Calculated properties

AuBe (Pm-3m) by DFT (r2SCAN) -> energy of formation -0.10 eV/atom
methoxytrimethylsilane at 350 °C by B3LYP-D3(BJ) energies with OrbMol vibrations in transition-state theory and a hole-coating simulation -> log10 of the slower surface's coated share -1.91
tetragonal MoNi₄ (I4/m) by DFT (r2SCAN) -> net moment 0.00 μB/atom
monoclinic potassium tetrasilicate (001) (C2) by r²SCAN+rVV10 -> surface energy 0.31 J/m2
Ag impurity in Rh at 770 °C by PBEsol energies in the five-frequency model -> activation energy of the solute's diffusion 3.89 eV
rhombohedral BaFeO₃ (R3m) by r²SCAN+U -> volume 13.2 Å³/atom; vs experiment: volume = 13.08 Å³/atom (293 K, diffraction)
AlB2-type NbB2 (P6/mmm), (10-11) surface by DFT (r2SCAN) -> surface energy 1.81 J/m2
cubic GaPt (110) (P2₁3) by DFT (r2SCAN) -> surface energy 1.31 J/m2
orthorhombic F₆HfPb (Cmme) by DFT (r2SCAN) -> volume 14.0 Å³/atom
tetragonal AsNiSiZr (P4/nmm) by DFT (r2SCAN) (remark: the magnetic order is undecided) -> largest atomic moment 0.39 μB, magnetisation 0.08 T, size of the spin polarisation at Fermi level 68 %, lead of parallel spins over the best other order 0.0 meV per magnetic atom
rhombohedral AlPd₂Zr (0001) (R3̄m) by DFT (r2SCAN) -> surface energy 1.71 J/m2
InP at strain ε = +0.5% (Zn content 2×10¹³ cm⁻³) by VASP (r²SCAN) -> binding energy 39.2 meV, rms radius 2.59 nm, freeze-out temperature 48.8 K
TiN: the TiN(001) surface with 1 Cl and 2 H added, and 1 N removed, structure e822ed by our DFT code (PBEsol) -> energy from the start -2.97 eV
Na2PdCl6 (P21/c), (101) surface by HSE06, with the vacuum from r²SCAN+rVV10 -> ionisation energy by HSE06 8.18 eV, electron affinity by HSE06 at the most stable face 5.36 eV
hexagonal AuLaSb (0001) (P6₃/mmc) by r²SCAN+rVV10 -> work function 2.10 eV
rhombohedral Bi₃LiO₆ (R3) by r²SCAN+rVV10 -> calculated band gap 2.28 eV
monoclinic As₄FKO₆ (C2/m) by HSE06+D3 -> net moment 0.00 μB/atom
GaAs with an AlAs content of 40% and zinc doping of 10^19 cm⁻³, for a growth temperature of 650 °C and an anion share of 0.3 by VASP (PBEsol) (remark: in holes, at the solubility limit) -> log10 of the doping limit per cm³ 19.75
orthorhombic BPd₃ (Pnma) by DFT (r2SCAN) -> calculated band gap 0.00 eV; vs experiment: band gap = 0 eV (metallic, no gap)
Mg3Al2O6 (C2/m) by hybrid DFT (HSE06) -> calculated least direct gap 6.94 eV
cubic La₃Mg (221) (Pm3̄m) by DFT (PBE) -> work function 2.95 eV
monoclinic Hg₄Se₆Si (Cc) by r²SCAN+rVV10 -> energy of formation -0.32 eV/atom
hexagonal As₂Pd₆Si (P6̄2m) by DFT (r2SCAN) -> net moment 0.00 μB/atom
Ba3Al2Si2H4 (R-3m) by r²SCAN+rVV10 -> energy of formation -0.54 eV/atom
tetragonal AcBiPdSb (001) (P4/nmm) by RPBE -> adsorption energy of C by RPBE 3.94 eV, adsorption energy of CH3 by RPBE 0.85 eV, adsorption energy of C less that of CH3 by RPBE 3.09 eV
monoclinic Cu₃Rh₈Sn₆ (C2/m), treated as non-magnetic by DFT (r2SCAN) -> density 10.49 g/cm³, cohesive energy 4.72 eV/atom, states at Fermi level 0.328 per eV per atom
tetragonal Ge₂Ir₂La (P4/nmm) by DFT (r2SCAN) -> density 11.87 g/cm³, energy above competing phases -62 meV/atom, cohesive energy 6.06 eV/atom, states at Fermi level 0.52 per eV per atom
hexagonal GdNiZn (P6̄2m) by DFT (r2SCAN) -> density 8.71 g/cm³, energy above competing phases 5 meV/atom, cohesive energy 3.76 eV/atom, states at Fermi level 0.69 per eV per atom
LaRu2Si2 (I4/mmm) by DFT (r2SCAN) -> energy of formation -0.94 eV/atom
GaSb, doped with 10^20.36 cm⁻³ Zn, grown at 700 °C with anion share 0.8 by HSE (33% exact exchange) defect energies in mass action -> log10 of the holes per cm³ 20.35, log10 of the solubility per cm³ 20.58, supersaturation -0.137 eV
Ti6Sn2C5 (P-3m1) by DFT (r2SCAN) -> energy of formation -0.82 eV/atom
rhombohedral copper chromium disulfide (R3m) by DFT (r2SCAN) -> energy of formation -0.77 eV/atom